{"compound": "SrP₂", "space_group": "No. 14", "system": "(001) face, film 5.9 angstroms in thickness", "method": "vdW-DF3-opt2", "calculated E_gap [eV]": 0.51, "experiment": "bulk SrP2 (P21/c): band gap = 1.3 eV (UV-vis spectroscopy)"}
{"compound": "WRuPdSi₃", "space_group": "No. 25", "method": "DFT-PBEsol", "calculated E_gap [eV]": 0.00}
{"compound": "YAuSi", "space_group": "No. 62", "method": "hybrid DFT (HSE06)", "calculated E_gap [eV]": 0.00}
{"compound": "Sr₃CaAu₂P₂", "space_group": "No. 8", "method": "hybrid DFT (HSE06)", "calculated E_gap [eV]": 1.03}
{"compound": "AgLaO₂", "space_group": "No. 166", "method": "DFT-PBEsol", "calculated E_gap [eV]": 2.97}
{"compound": "Mg2Sc6N", "space_group": "Fm-3m", "system": "(111) surface, 5.2 Å film", "method": "hybrid DFT (HSE06)", "calculated E_gap [eV]": 0.00}
{"compound": "SrLaAuSTe2", "space_group": "Cmcm", "method": "hybrid DFT (HSE06)", "calculated E_gap [eV]": 1.46}
{"compound": "Ti₃Ge", "space_group": "No. 63", "system": "(110) face, film 10.0 angstroms in thickness", "method": "HSE12s", "calculated E_gap [eV]": 0.00}
{"compound": "Na₅Cl₄Br", "space_group": "No. 12", "system": "(110) face, film 7.6 angstroms in thickness", "method": "DFT (LDA)", "calculated E_gap [eV]": 4.10}
{"compound": "La₄Pd₂Ag₅", "space_group": "No. 10", "method": "hybrid DFT (HSE06)", "calculated E_gap [eV]": 0.00}
{"compound": "NiPt", "system": "(001)-oriented film, with a thickness of about 8 Å", "method": "hybrid DFT (HSE06)", "calculated E_gap [eV]": 0.00}
{"compound": "SrGaN", "space_group": "No. 129", "method": "hybrid DFT (HSE06)", "calculated E_gap [eV]": 0.00}
{"compound": "TiMo₈", "space_group": "No. 12", "system": "(100) face, film 6.0 angstroms in thickness", "method": "hybrid DFT (HSE06)", "calculated E_gap [eV]": 0.00}
{"compound": "TaW₃N₄", "space_group": "No. 5", "method": "hybrid DFT (HSE06)", "calculated E_gap [eV]": 0.00}
{"compound": "CaScZnGa", "space_group": "F-43m", "system": "(110) surface, 4.9 Å film", "method": "r2SCAN+SOC", "calculated E_gap [eV]": 0.00}
{"compound": "LaYRuCu", "space_group": "No. 216", "system": "(110) face, film 7.3 angstroms in thickness", "method": "vdW-DF3-opt1", "calculated E_gap [eV]": 0.00}